Formula & Space group & System & Theory & Remark & Result & experiment \\
\hline
HfTi2Fe3Ir2RhGa3 & Cm & - & HISS & - & calculated band gap 1.47 eV & - \\
3R β-CuCNS & - & iron-on-copper substitution, on 1 of 8 sublattice sites & r2SCAN meta-GGA & - & net spin moment of the cell 3 μB; largest spin moment on one atom 2.473 μB & - \\
wurtz-stannite Ag2CdSiS4 & - & - & PBE0 & - & calculated widest gap near the Fermi level 2.892 eV; calculated gap between filled and empty levels 2.892 eV & band gap = 2.56 eV (powder, diffuse reflectance) \\
La2ScTe2S2 & I4/mmm & (100) facet, thickness t = 7.2 Å & r²SCAN+D3(BJ)-ATM & - & density of states within about 0.2 eV of the Fermi level 0.528 states/eV per atom & - \\
MgRh2Zn2 & - & (100) film, ca. 14 Å thick, in the ordered crystal's own setting, outermost Zn sites occupied by Al & HSE06 hybrid DFT & - & calculated band gap 0.00 eV & - \\
SrMgPt2Sn & I-4m2 & - & r2SCAN meta-GGA & - & volume 22.2 Å³/atom & - \\
SrLaIn & P63/mmc & - & DFT (PBEsol) & - & shear modulus (Hill average) 24.59 GPa; Young's modulus (Hill average) 60.22 GPa; elastic constant C11 75.06 GPa; elastic constant C12 30.42 GPa; elastic constant C13 12.96 GPa; elastic constant C33 68.31 GPa & - \\
RaF2 & Fm-3m & (110) surface, 9.0 Å film & HSE06 hybrid DFT & - & calculated smallest direct gap 6.919 eV & - \\
FeCo3Ni2 & P3m1 & (11-20) facet, thickness t = 4.9 Å & DFT (PBEsol) & - & mean distance to the nearest neighbour 2.360 Å; distance between the film's outermost nuclei 3.754 Å; shortest distance between two atoms 2.341 Å & - \\
Bi3SbS6 & Cmc2_1 & - & DFT (PBEsol) & doubtful & mean electron mass 0.64 m_e & - \\
cubic perovskite thallium manganese trichloride & Pm-3m & oxygen-on-chlorine substitution, on 1 of 18 sublattice sites & r²SCAN+rVV10 & - & net spin moment of the cell 1 μB; largest spin moment on one atom 4.484 μB & - \\
SrCaAuSi3 & Fmmm & arsenic-on-silicon substitution (site 1 of 2), on 1 of 12 sublattice sites & SG4 & doubtful: it includes the strain energy of another functional's geometry & substitution energy -0.03 eV & - \\
Sr4SSe3 & P2/c & (110) facet, thickness t = 11.0 Å & HSE06 hybrid DFT & - & surface energy 0.59 J/m2 & - \\
Ag2MnI4 & P-42m & gallium-on-manganese substitution, on 1 of 4 sublattice sites & DFT-LDA & - & net spin moment of the cell 15.99 μB; largest spin moment on one atom 4.628 μB & - \\
Zn4Sn4PNAs6 & P1 & - & PET-OMat-S (machine-learned potential) & - & energy of formation -0.12 eV/atom & - \\
BaCuAlSi2 & I-4m2 & (100) facet, thickness t = 6.5 Å & HSE06 hybrid DFT & - & calculated band gap 0.00 eV & - \\
BaTa5O8 & P4/m & neutral interstitial nitrogen atom, 28-site supercell, all Δμ = 0 relative to the elemental phases & r2SCAN meta-GGA & - & defect formation energy -0.26 eV & - \\
RbTlIn2I4 & P2/m & - & r2SCAN meta-GGA & - & energy of formation -0.98 eV/atom & - \\
trimagnesium dibismuthide & R-3c & (0001) facet, thickness t = 14.3 Å & MS-PBEl & doubtful: it includes the strain energy of another functional's geometry & surface energy 0.33 J/m2 & - \\
Lu2PbCl2 & R-3m & sheet, 1L & HSE06+D3(BJ) & - & electron affinity 3.12 eV & - \\
rhombohedral gallium(III) fluoride & - & (10-10) facet, thickness t = 4.3 Å & HSE06 hybrid DFT & doubtful: the cells may differ in a second way, such as a distortion that only some of them made, so their differences needn't come from the stated change & mean distance to the nearest neighbour 1.824 Å; distance between the film's outermost nuclei 4.956 Å; shortest distance between two atoms 1.719 Å & - \\
GaNbO4 & I41md & - & DFT (PBEsol) & - & energy of formation -2.34 eV/atom & - \\
MoPt2Ge3 & Pmc21 & (110) surface, 10.1 Å film & r2SCAN meta-GGA & - & work function 4.78 eV & - \\
Sr2In4O7N & P1 & far configuration & r²SCANh & - & calculated widest gap near the Fermi level 1.959 eV; calculated gap between filled and empty levels 1.959 eV; net spin moment of the cell 2 μB; largest spin moment on one atom 0.766 μB & - \\